DFT results

When Ca₂AlCrF₁₀ (P1̄) is calculated with PBEsol, the magnetic moment per atom is 0.21 μB per atom.
We ran N12-SX on the (110) CdO surface (I4/mcm) (10.8 Å film) (remark: doubtful: it includes the strain energy of another functional's geometry) and found that its surface energy σ is 0.62 J m⁻². Measurements on CdO (Fm-3m) find a mean surface energy of 0.5 J/m² (rough surface enthalpy from heat of dissolution of powder, heat of solution calorimetry).
We ran PBEsol on the neutral C vacancy (VC) (next to 3 Mo and 3 Ti) in Ti₂ZrMoC₄ (R3m) (32-atom cell) (remark: doubtful: the average over energy may be far from the value at the Fermi level itself, and can even change the other way) and found that its N(E) within ~0.4 eV of EF is 0.288 states/eV per atom.
When the (112̄0) LaTlSeTe surface (R3m) (4.5 Å film) is calculated with LDA (remark: doubtful: it includes the strain energy of another functional's geometry), the surface energy σ is 0.49 J m⁻².
We ran optB86b-vdW on the neutral Au vacancy (VAu) in Sr₂Pt₃AuSi₄ (P4̄m2) (40-atom cell) and found that its N(E) within ~0.4 eV of EF is 0.449 states/eV per atom.
We ran r2SCAN+D3(BJ)-ATM on a Ge atom occupying an As lattice site (GeAs) in Ba₂Ca₂As₂O (I4/mmm) (1 in 10) and found that its net μ_spin per cell is 1 Bohr magnetons and its highest spin moment of any atom is 0.431 Bohr magnetons.
We ran DD-RSH-CAM on a Zn atom occupying a Mg lattice site (ZnMg) in spinel Mg₂SiO₄ (1 in 16) and found that its calculated widest band gap in the vicinity of the Fermi level is 8.958 eV and its calculated occupied-unoccupied gap is 8.958 eV. Measurements on undoped Mg2SiO4 (forsterite, Pnma) find an optical gap of 7.5 eV (single crystal, onset of absorption, possibly excitonic, band gap may be higher, optical transmission).
When BiSbSeTe₂ (R3̄m) is calculated with r2SCAN+D3(BJ), the formation energy per atom is -0.27 eV/atom.
When the neutral Ir self-interstitial (Irᵢ) in La₂TiIr₄Ge₃ (P4̄m2) (30-atom cell, from the pure elements) is calculated with r2SCAN, the ΔEf is 2.20 eV.
When a Co atom occupying a Rh lattice site (CoRh) (site 4 of 4) in W₂Rh₉Zn (P4/mmm) (5.56% Co) is calculated with HSE06, the N(E) within ~0.4 eV of EF is 0.480 states/eV per atom.
We ran HSE06+D3(BJ) on TiTe₂ (P6₃mc) and found that its calculated electronic band gap is 0.00 eV. Measurements on TiTe2 (P-3m1) find a band gap of 0 eV (metallic, no gap).
When Cl substituting for As in wurtzite GaAs (P63mc) (1 in 24) is calculated with r2SCAN, the cell parameter a is 4.017 Å, the lattice parameter c is 6.605 Å, the average distance from the dopant site to its 4 nearest neighbors is 2.707 Å and the change in cell volume per atom is 1.518 %.